Computed values

* tetragonal Cs₂RbTiF₆ (space group I4/m, tetragonal), sulfur atom occupying a fluorine lattice site (S_F) (6-fold site), 1/18 substitution: r²SCAN cell parameter a 6.578 angstrom, c-axis length 9.705 angstrom, mean separation between the doped site and its nearest neighbour (NN) 2.261 angstrom, relative variation of the volume per atom 4.956 %
* tetragonal PtAu₂Zn (space group P4/mmm, tetragonal), nickel atom occupying a gold lattice site (Ni_Au), 1/16 substitution: r²SCAN cell parameter a 3.928 angstrom, c-axis length 4.064 angstrom, mean dopant-site bond length (CN = 12) 2.736 angstrom, relative variation of the volume per atom -1.333 %
* tetragonal HfZnGa₆ (space group P4/mmm, tetragonal): PBEsol cell parameter a 5.876 angstrom, c-axis length 3.836 angstrom
* tetragonal PtPd₂Ni₉ (space group P4/mmm, tetragonal), silver atom occupying a platinum lattice site (Ag_Pt), 1/4 substitution: r²SCAN cell parameter a 3.618 angstrom, c-axis length 10.85 angstrom, mean dopant-site bond length (CN = 12) 2.585 angstrom, relative variation of the volume per atom 0.314 %
* cubic FeNi₂O₄ (space group Fd-3m, cubic): r²SCAN (remark: doubtful: two programs disagree under PBEsol) cell parameter a 8.236 angstrom
* BaIrSnGe (space group P4/nmm): r²SCAN cell parameter a 4.223 angstrom, c-axis length 12.13 angstrom, crystallographic density Dx 7.994 g cm⁻³, nearest-neighbor distance averaged over all atoms 2.836 angstrom, smallest interatomic separation 2.466 angstrom
* wolframite-type nickel tungsten oxide: r²SCAN (remark: not the ground state) cell parameter a 4.583 angstrom, b 5.661 angstrom, c-axis length 4.903 angstrom, angle β between the conventional lattice vectors a and c 90.16 ° [expt.: a = 4.599, c = 4.907 Å (monoclinic wolframite, diffraction, on the paper's own axes)]
* monoclinic HfTaSeTeS₂ (space group Pm, monoclinic): r2SCAN+rVV10 cell parameter a 6.224 angstrom, b 3.576 angstrom, c-axis length 6.397 angstrom, crystallographic density Dx 7.360 g cm⁻³, nearest-neighbor distance averaged over all atoms 2.565 angstrom, average distance between Te and its 3 nearest neighbours 2.843 angstrom
* tetragonal Li₂BaTiO₄ (space group I-42m, tetragonal): PBEsol cell parameter a 5.412 angstrom, c-axis length 7.111 angstrom
* triclinic SbAuF₆ (space group P-1, triclinic), oxygen atom occupying a fluorine lattice site (O_F) (site 2 of 3), 1/24 substitution: PBEsol cell parameter a 5.328 angstrom, b 5.694 angstrom, c-axis length 5.995 angstrom, mean dopant-site bond length (CN = 2) 1.928 angstrom, relative variation of the volume per atom -5.331 %
* Ni3Fe (space group P4/mmm), Li substituting for Ni (next to 12 Ni), 1 in 24: r²SCAN cell parameter a 2.486 angstrom, c-axis length 7.021 angstrom, mean dopant-site bond length (CN = 12) 2.491 angstrom, relative variation of the volume per atom 0.079 %
* RuPdGeSi (space group Pmn21): r²SCAN cell parameter a 3.165 angstrom, b 5.681 angstrom, c-axis length 6.503 angstrom, crystallographic density Dx 8.753 g cm⁻³, nearest-neighbor distance averaged over all atoms 2.445 angstrom, smallest interatomic separation 2.402 angstrom
* hexagonal lanthanum yttriate (LaYO₃) (space group P-6m2, hexagonal): PBEsol cell parameter a 6.112 angstrom, c-axis length 3.125 angstrom, crystallographic density Dx 4.531 g cm⁻³, nearest-neighbor distance averaged over all atoms 2.320 angstrom, average distance between Y and its 6 nearest neighbours 2.294 angstrom
* trigonal beryllium selenide (BeSe) (space group P-3m1, trigonal), arsenic atom occupying a selenium lattice site (As_Se), 1/18 substitution: r2SCAN+D3(BJ) cell parameter a 3.622 angstrom, c-axis length 6.401 angstrom, mean dopant-site bond length (CN = 4) 2.252 angstrom, relative variation of the volume per atom -0.229 %
* scheelite-type barium tungsten oxide (space group I4₁/a, tetragonal): r²SCAN cell parameter a 5.653 angstrom, c-axis length 12.66 angstrom, crystallographic density Dx 6.323 g cm⁻³, nearest-neighbor distance averaged over all atoms 1.952 angstrom, smallest interatomic separation 1.794 angstrom [expt.: a = 5.615, c = 12.733 Å (powder, diffraction), density 6.4 g/cm³ (tetragonal)]
* MgBi4O8 (space group P-1): r²SCAN cell parameter a 6.263 angstrom, b 6.269 angstrom, c-axis length 6.454 angstrom
* monoclinic ordered Sn₀.₁₂₅Ge₀.₇₅Si₀.₁₂₅ (space group Pm, monoclinic), phosphorus atom occupying a silicon lattice site (P_Si), P doping level: 16.7%: r²SCAN cell parameter a 7.079 angstrom, b 4.081 angstrom, c-axis length 7.059 angstrom, mean dopant-site bond length (CN = 4) 2.456 angstrom, relative variation of the volume per atom 0.512 %
* ZrTiN2 (space group C2): PBEsol cell parameter a 10.77 angstrom, b 6.229 angstrom, c-axis length 5.375 angstrom
* L12 CrPt₃: r²SCAN cell parameter a 3.896 angstrom [expt.: a = 3.873 Å (diffraction)]
* tetragonal ordered ZnSe₀.₅Te₀.₅ (space group I-42d, tetragonal): PBEsol cell parameter a 5.855 angstrom, c-axis length 11.69 angstrom, crystallographic density Dx 5.590 g cm⁻³, nearest-neighbor distance averaged over all atoms 2.497 angstrom, average distance between Se and its 4 nearest neighbours 2.457 angstrom
* TaSnS4 (space group P21/m), V substituting for Ta, 1 in 4: r2SCAN+D3(BJ) cell parameter a 5.858 angstrom, b 3.528 angstrom, c-axis length 12.42 angstrom, mean dopant-site bond length (CN = 6) 2.470 angstrom, relative variation of the volume per atom 0.259 %
* rhombohedral Mg₅Al₉ (space group R-3m, rhombohedral): r²SCAN cell parameter a 5.358 angstrom, c-axis length 32.18 angstrom
* CdSnSe2 (space group P-1): r²SCAN cell parameter a 4.143 angstrom, b 7.177 angstrom, c-axis length 10.92 angstrom
* cubic IrCo₂Ga (space group F-43m, cubic): PBEsol cell parameter a 5.806 angstrom